Within r2SCAN meta-GGA, LiMoN₂ (R3m, #160) (+2% (10-10) biaxial strain) is found to have a near-Fermi-level density of states (DOS, window half-width ≈ 0.2 eV) of 0.616 states/eV per atom and an average electron speed at the Fermi level of 2.934 10⁵ m/s.
Within AM05, Sc₅NiN₆ (P-3m1, #164) (remark: doubtful: it includes the strain energy of another functional's geometry) is found to have a formation enthalpy of -1.7 eV per atom.
Within optB88-vdW, a 2D form of ordered W₀.₅Mo₀.₅Se₂ is found to have an electron affinity χ of 3.9 eV.
Li₂PdO₂ (Immm, #71) (-1.5% uniaxial deformation along [010]) was studied in MACE-MPA-0 (machine-learned potential), where its mean atomic volume equals 11 Å³ per atom. When unstrained Li2PdO2 (Immm) is measured, the volume is 10.41 Å³/atom (diffraction).